Simulation summary

Q: What does r2SCAN+rVV10 give for Ta5As4 [I4/m]?
A: The resistivity scaling figure of merit ρ0 × λ is 29.6 10⁻¹⁶ Ω m², the resistivity–mean free path product along the most favorable axis is 19.1 10⁻¹⁶ Ω m², the ρ × λ (worst-case axis) is 40.6 10⁻¹⁶ Ω m² and the current spin polarization (I_maj − I_min)/(I_maj + I_min) is 0.00 %.

Task: estimate the DFT-r2SCAN result for a (01-12) slab of delafossite copper aluminum dioxide [R-3m].
Answer: surface energy σ 1.09 J/m²

Q: What does DFT-r2SCAN give for BaAg2Sn2 [I4/mmm]?
A: The atomic volume is 27.1 Å3/atom.
Experiment gives it a volume of 26.26 Å³/atom (diffraction).

Q: What does DFT-r2SCAN give for Na2Cd3SnO6 [P3112]?
A: The net magnetic moment μ is 0.00 Bohr magnetons per atom.

Task: estimate the DFT-r2SCAN result for a (010) slab of BeCdZn2P4 [Pc].
Answer: surface energy σ 0.72 J/m²

Task: estimate the the Bethe-Salpeter equation (on r2SCAN's bands) result for NdP3O9 (neodymium metaphosphate) [C2221].
Answer: S1 exciton binding energy (BSE) 1.318 eV, exciton singlet–triplet splitting 33.0 meV, polarization-maximized oscillator strength of the lowest bright excitonic transition 0.8 per nm³, total oscillator strength of the lowest bright exciton 0.25 per nm³, energy of the first non-dark singlet exciton relative to the lowest singlet 235 meV and energy of the first bright exciton relative to the lowest singlet exciton 235 meV

Task: estimate the r2SCAN+U result for FeSbO4 [Cmmm].
Answer: energy lowering from the most stable collinear to a spiral spin structure 0.2 meV per magnetic atom

Task: estimate the DFT-r2SCAN result for Zn2SnSi2As2Se [P-4m2].
Answer: enthalpy of formation -0.24 eV atom⁻¹

Task: estimate the r2SCAN+rVV10 result for a (110) slab of thortveitite-type scandium pyrosilicate.
Answer: surface energy σ 1.21 J/m²

Q: What does DFT-r2SCAN give for SrMg2Pd2 [I4/mmm]?
A: The calculated density is 5.25 g/cc, the formation energy ΔEcp relative to the most competing phases is 29 meV atom⁻¹, the E_coh per atom is 3.26 eV atom⁻¹ and the N(EF) is 0.34 per eV per atom.

Q: What does DFT-r2SCAN give for SnWO4 (tin(II) tungstate) [Pnna]?
A: The atomic volume is 13.8 Å3/atom.
Experimentally, it has a volume of 13.65 Å³/atom (diffraction).

Task: estimate the DFT-r2SCAN result for BeAlB6 [Cmce].
Answer: net magnetic moment μ 0.00 Bohr magnetons per atom

Q: What does HSE06, with r2SCAN's spin-orbit correction give for Ba15SrBi8Al8O48 [F-43m] (wavelength: 580, thickness: 500, diameter: 5, bias: 0, gap: HSE06, bands: semilocal)?
A: The calculated band gap energy Eg of the photodiode material is 1.27 eV.

Task: estimate the DFT-PBEsol result for ordered Hf0.875Ti0.125O2 [F-43m] (remark: without LO-TO splitting).
Answer: highest phonon wavenumber at q = 0 (without LO–TO splitting) 748 cm⁻¹

Task: estimate the DFT-r2SCAN result for Nb2BSe [P63/mmc].
Answer: ratio of the second-largest to the largest principal plasma energy 1, integrated solar absorptance A_sol of an optically flat surface 46 %, luminous transmittance in daylight (10 nm film) 36 %, plasmonic figure of merit −ε′/ε″ at 633 nm 0.03, 633 nm reflectivity 47 % and reflectance contrast between polarisations at 633 nm 6 points

Q: What does DFT-r2SCAN give for SrAlSi [P-6m2]?
A: The net magnetic moment μ is 0.00 Bohr magnetons per atom.